Computed values

Task: estimate the HSE06 hybrid DFT result for rutile HfO2.
Answer: modulus of rigidity (Hill average) 109.8 GPa, Young's modulus E in the Hill approximation 283.5 GPa, single-crystal elastic constant C11 284.0 GPa, single-crystal elastic constant C12 196.7 GPa, single-crystal elastic constant C13 153.0 GPa and single-crystal elastic constant C44 110.3 GPa
Measurements on HfO2 (P21/c) find a shear modulus of 109.2 GPa (powder, sonic resonance at room temperature). Measurements on HfO2 (phase not stated) find a Young's modulus of 220 GPa.